Simulation summary

When tetragonal CaCe3Co4Si4 (P4mm) is calculated with r2SCAN, the cell volume per atom is 18.5 Å³ per atom.

We ran r2SCAN on monoclinic Bi5Ru2O12 (C2/m) and found that its cell volume per atom is 14.4 Å³ per atom.

When In2WN4 (R-3) is calculated with r2SCAN, the cell volume per atom is 16.7 Å³ per atom.

When Sr3SnO (P63/mmc) is calculated with r²SCAN+rVV10, the cell volume per atom is 27.6 Å³ per atom.

When MgGa2Se4 (C2/m) is calculated with r²SCAN+rVV10, the cell volume per atom is 25.1 Å³ per atom.

When orthorhombic Pd3Se (Cmcm) is calculated with r2SCAN, the cell volume per atom is 16.6 Å³ per atom.

When trigonal RePd2 (P-3m1) is calculated with r²SCAN+rVV10, the cell volume per atom is 14.5 Å³ per atom.

When hexagonal CsHf3B9 (P6/mmm) is calculated with r2SCAN, the cell volume per atom is 12.5 Å³ per atom.

When tetragonal BaNiO2 (I-42d) is calculated with r²SCAN+U, the cell volume per atom is 15.4 Å³ per atom. In the lab, BaNiO2 (Cmcm) shows a volume of 15.66 Å³/atom (diffraction).

We ran r2SCAN on Mg11Zn4TiS16 (P1) and found that its cell volume per atom is 21.9 Å³ per atom.

When monoclinic RhBiSb (P21/c) is calculated with rev-vdW-DF2, the cell volume per atom is 23.6 Å³ per atom.

We ran r2SCAN on WC-type tantalum monoarsenide and found that its cell volume per atom is 17.4 Å³ per atom.

When triclinic As6S5 (P1) (nonmagnetic calculation) is calculated with r²SCAN+rVV10, the cell volume per atom is 25.7 Å³ per atom.

When orthorhombic tin sesquiselenide (Pnma) is calculated with r²SCAN+rVV10, the cell volume per atom is 27.9 Å³ per atom.

When trigonal PdPt2Ag12Au21 (P-3m1) is calculated with r2SCAN, the cell volume per atom is 17.2 Å³ per atom.

We ran r2SCAN on orthorhombic MgRuSi (Pnma) and found that its cell volume per atom is 15.3 Å³ per atom.